First-principles data

[DFT-PBEsol] PdFeOTe in Pmmn, spins up-up-down-down: density of states N(E) averaged over approximately E_F ± 0.4 eV = 0.856 states/eV per atom, maximum local spin moment = 2.792 μ_B, ΔE vs. the FM-start solution = 131.2 meV per Fe atom
[LAK] CoNiSi4 in Pmmn, -1.5% biaxial strain in the (100) plane: density of states N(E) averaged over approximately E_F ± 0.4 eV = 0.172 states/eV per atom
[DFT-PBEsol] TaWMo2Co12 in #187, under biaxial strain of +1% in the (0001) plane: density of states N(E) averaged over approximately E_F ± 0.4 eV = 0.908 states/eV per atom, spin polarisation in the vicinity of the Fermi level = -4.65 %, maximum local spin moment = 0.270 μ_B, total energy per atom referenced to zero strain = 3.815 meV atom⁻¹, average of the two in-plane principal stresses (tension taken as positive) = 5.646 GPa
[DFT-PBEsol] V9MoW in #8, at a pressure of 4.5 GPa: density of states N(E) averaged over approximately E_F ± 0.4 eV = 1.317 states/eV per atom
[r²SCAN+SOC] Ru2In3Pb in #53: density of states N(E) averaged over approximately E_F ± 0.4 eV = 0.547 states/eV per atom, ΔE vs. Fmmm order = 2.662 meV atom⁻¹
[DFT (LDA)] Sn2Cu5S7 in #5: density of states N(E) averaged over approximately E_F ± 0.4 eV = 0.367 states/eV per atom
[DFT (LDA)] W3VS6Se2 in P3m1, at 1 GPa: density of states N(E) averaged over approximately E_F ± 0.4 eV = 0.185 states/eV per atom, spin polarisation in the vicinity of the Fermi level = -8.56 %, maximum local spin moment = 0.601 μ_B
[DFT-r2SCAN] Ti2NbCu6Al3 in #123, under biaxial strain of -1.5% in the (001) plane: density of states N(E) averaged over approximately E_F ± 0.4 eV = 0.475 states/eV per atom, spin polarisation in the vicinity of the Fermi level = 8.50 %, maximum local spin moment = 0.763 μ_B
[DFT-PBEsol] Pb3Mn5S8 in #156 (remark: not the ground state): density of states N(E) averaged over approximately E_F ± 0.4 eV = 0.377 states/eV per atom, spin polarisation in the vicinity of the Fermi level = -26.02 %, maximum local spin moment = 4.275 μ_B
[DFT-PBEsol] ScCrB4 in #65: density of states N(E) averaged over approximately E_F ± 0.4 eV = 0.262 states/eV per atom
[DFT-PBEsol] CrNi2 in #69: density of states N(E) averaged over approximately E_F ± 0.4 eV = 1.069 states/eV per atom, maximum local spin moment = 1.254 μ_B, magnetocrystalline anisotropy energy (positive for an easy axis) = -0.012 meV atom⁻¹, K_MCA (> 0 for an easy axis) = -0.184 MJ/m³, orbital magnetic moment of the most magnetic element = -0.007 μ_B
[DFT-PBEsol] Mn3Sn2 in #62, applied [100]–[010] shear of +1.8%: density of states N(E) averaged over approximately E_F ± 0.4 eV = 0.934 states/eV per atom, spin polarisation in the vicinity of the Fermi level = -7.66 %, maximum local spin moment = 2.433 μ_B, total energy per atom referenced to zero strain = 1.045 meV atom⁻¹, shear stress σ_s = 1.195 GPa [expt.: unstrained Mn3Sn2 (Pnma): ordered moment 2.3 μB (powder, for Mn, neutron diffraction at low temperature)]